Computed values

With r2SCAN meta-GGA, we obtain for orthorhombic WTiO4 (Pmmm) (+3% biaxial strain in the (100) plane) a N(E) within ~0.4 eV of E_F of 0.400 states/eV per atom and an average of the two in-plane principal stresses (tension taken as positive) of 11.95 GPa.

With DFT (PBEsol), we obtain for trigonal Ba3SrTa2O9 (P-3m1) (-0.8% biaxial strain in the (11-20) plane) a lattice parameter a of 5.882 Å, a lattice constant c of 7.560 Å, a density of 7.320 g/cm^3, an average nearest-neighbour interatomic distance of 2.162 Å, a shortest Sr–neighbor distance in the first coordination shell of 2.345 Å and a largest Sr–ligand distance in the first coordination shell of 2.364 Å. Experimentally, unstrained Ba3SrTa2O9 (P-3m1) has a = 5.95, c = 7.47 Å (powder).

With DFT-LDA, we obtain for hexagonal PbZnTe2 (P63mc) a softest optical mode frequency at q = 0 (negative if unstable) of 19.04 cm⁻¹.

Calculations on tetragonal Sr2HfSnO6 (I4/m) with HSE06@PBE yield a computed E_g of 6.3 eV.

With rev-vdW-DF2, we obtain for hexagonal HfCo6Ge6 (P6/mmm) (remark: doubtful: it includes the strain energy of another functional's geometry) a formation enthalpy of -0.3 eV atom⁻¹.

With revTPSS, we obtain for rhombohedral PbAl2ZrO6 (R32) a computed E_g of 2.3 eV.

Calculations on monoclinic PbSnSTe (C2/m) (+0.5% uniaxial strain along [010]) with DFT-LDA yield a cell volume per atom of 27 Å^3/atom.

Calculations on tetragonal CaMnBi2 (I-4m2) (+4.5% uniaxial strain along [100], other dimensions held) with PET-OMat-S (machine-learned potential) yield an energy relative to the unstrained structure of 11.81 meV/atom and a σ (uniaxial, tension positive) of 2.927 GPa.

With DFT (PBEsol), we obtain for rhombohedral NaSbSe2 (R-3m) a cell volume per atom of 25 Å^3/atom.

Calculations on trigonal SnGeSSe3 (P3m1) (+1% uniaxial strain along [1-100]) with PET-MAD-S 1.6+D3(BJ) (machine-learned potential) yield an energy relative to the unstrained structure of 0.652 meV/atom and a σ (uniaxial, tension positive) of 0.823 GPa.

With DFT (PBEsol), we obtain for thallium indium disulfide-II (R-3m) (+6.75% shear strain between [0001] and [11-20]) a softest optical mode frequency at q = 0 (negative if unstable) of 23.59 cm⁻¹.

With PBE+U, we obtain for Cu2Co3MoO8 (R-3m) a cell volume per atom of 11 Å^3/atom.